Calculated properties

Q: What does DFT-PBE give for the (110) surface of δ-titanium hydride (thickness t = 10.9 Å)?
A: The slab thickness between the outermost nuclei is 9.498 angstrom and the shortest interatomic distance is 1.794 angstrom.

Q: What does MACE-MPA-0 (machine-learned potential) give for the (110) surface of titanium orthosilicate (I4₁md, no. 109) (thickness t = 8.8 Å)?
A: The surface energy per unit area is 0.70 J m-2.

Q: What does r2SCAN+D3(BJ) give for Ga₄ScAlN₆ (Cm, no. 8)?
A: The average volume per atom is 11.6 Å³ per atom.

Task: estimate the DFT-PBE result for GaAlAsSb (R3m, no. 160).
Answer: average volume per atom 27.0 Å³ per atom

Q: What does PET-MAD-S 1.6 (machine-learned potential) give for nickel disilicide (Fm3̄m, no. 225)?
A: The average volume per atom is 12.9 Å³ per atom.
In experiments on it, the volume is 13.17 Å³/atom (diffraction).

Task: estimate the WC result for Ni₂Pt₂GeSi₃ (Pm, no. 6).
Answer: average DOS within approximately ±0.4 eV of the Fermi level 0.311 states/eV per atom

Q: What does rev-vdW-DF2 give for the (112̄0) surface of CdHgSeTe (R3m, no. 160) (thickness t = 6.7 Å) (remark: doubtful: it includes the strain energy of another functional's geometry)?
A: The surface energy per unit area is 0.30 J m-2.

Task: estimate the DFT-r2SCAN result for an ultrathin sheet of HfSTe (P6₃mc, no. 186) (2L).
Answer: calculated bandgap energy 0.15 eV

Q: What does WC give for Fe₃Co₂Ni (P4/mmm, no. 123)?
A: The average DOS within approximately ±0.4 eV of the Fermi level is 1.034 states/eV per atom, the near-E_F spin polarization is -68.20 % and the largest atomic spin magnetic moment is 2.735 μ_B.

Q: What does PBE0 give for the neutral As self-interstitial (Asᵢ) in ordered GaAs₀.₅Sb₀.₅ (P3m1, no. 156) (36-atom supercell)?
A: The calculated widest band gap in the vicinity of the Fermi level is 0.939 eV and the calculated occupied-unoccupied gap is 0.939 eV.
In the lab, undoped GaAs0.5Sb0.5 (alloy, F-43m) shows a band gap of 0.81 eV.

Q: What does HSE06+D3(BJ) give for the (112̄0) surface of GdInN₂ (R3̄m, no. 166) (thickness t = 3.5 Å)?
A: The VBM depth below vacuum is 4.00 eV.

Task: estimate the WC result for a sheet of Ge2SSe (P21/m) (1 layer).
Answer: CBM depth below vacuum 3.45 eV